formula & symmetry & case & functional & result & observed \\
\hline
BaCa5Ir2O12 & P1 & - & SevenNet-l3i5 (machine-learned potential) & E_f -2.08 eV per atom & - \\
C10H24N2NiO6 & C2 & at 1 GPa & r2SCAN+rVV10 & maximum atom-resolved spin moment 1.684 Bohr magnetons & - \\
GdCoPbSi2 & C2 & - & HSE06 & calculated Eg 0.00 eV & - \\
Au3Ag4In2 & C2/m & - & SevenNet-l3i5 (machine-learned potential) & bulk elastic modulus 94 GPa & - \\
SrAl2ZrO6 & R32 & - & rigid-ion Morse (force field) & V/N 10.4 Å³ per atom & - \\
Ta2Mn3Al & P4/mmm & under biaxial strain of -2.4% in the (110) plane & LDA+SOC & average DOS within approximately ±0.2 eV of the Fermi level 1.024 states/eV per atom; maximum atom-resolved spin moment 0.647 Bohr magnetons; largest single-atom μ_orb (magnitude) 0.035 Bohr magnetons & - \\
CsNaLaRuO6 & F-43m & - & LDA & average DOS within approximately ±0.2 eV of the Fermi level 0.507 states/eV per atom & - \\
GdVO4 & I41/amd & -1.6% uniaxial strain along [001] & MACE-MPA-0+D3(BJ) (machine-learned potential) & V/N 14.0 Å³ per atom & unstrained GdVO4 (I41/amd): volume 13.63 Å³/atom (diffraction) \\